Calculated properties

| Formula | Symmetry | Case | Method | Remark | Result | experiment |
|---|---|---|---|---|---|---|
| trigonal rubidium hexafluorogermanate | - | - | SCAN | - | calculated band gap 6.51 eV | - |
| TaSnS2 | P6_3/mmc | +2% isotropic strain within the (0001) plane | DFT (r2SCAN) | - | lattice constant a 3.393 Å; lattice constant c 17.41 Å; density 6.961 g/cm³; mean distance to the nearest neighbour 2.569 Å; shortest distance from S to its first shell of neighbours 2.484 Å; longest distance from S to its first shell of neighbours 2.484 Å | unstrained TaSnS2 (P63/mmc): a = 3.306, c = 17.442 Å (powder X-ray diffraction), density 7.31 g/cm³ (density from cell, neutron powder diffraction) |
| Au2PbS3 | Cc | - | DFT-PBE | - | hole mass (harmonic mean over directions) 0.394 m_e | - |
| In3GaSe3S | - | 2D form, biaxially strained in plane by -1.5% | DFT (LDA) | doubtful | electron affinity 4.68 eV | - |
| SrAl2HfO6 | P4/mmm | under an applied pressure of 10 GPa | DFT-PBEsol | - | volume 9.5 Å³/atom | - |
| rutile (titania) | - | +0.75% isotropic strain within the (001) plane | PET-OMat-S (machine-learned potential) | without LO-TO splitting | top optical phonon 756 cm-1 | unstrained TiO2 (rutile, P42/mnm): highest zone-centre phonon 826 cm⁻¹ (B2g, highest Raman-active mode) |
| Pd | Im-3m | - | DFT-PBE | - | density of states within about 0.2 eV of the Fermi level 1.346 states/eV per atom; mean Fermi velocity 4.543 10⁵ m/s; energy relative to the fcc structure 45.54 meV/atom | - |
| beta′-MgAg | - | under uniaxial strain of +3% in the [110] direction, other dimensions fixed | PBE+SOC | - | density of states within about 0.2 eV of the Fermi level 0.281 states/eV per atom; mean Fermi velocity 12.66 10⁵ m/s; energy relative to the unstrained cell 6.920 meV/atom; uniaxial stress, positive in tension 3.533 GPa | - |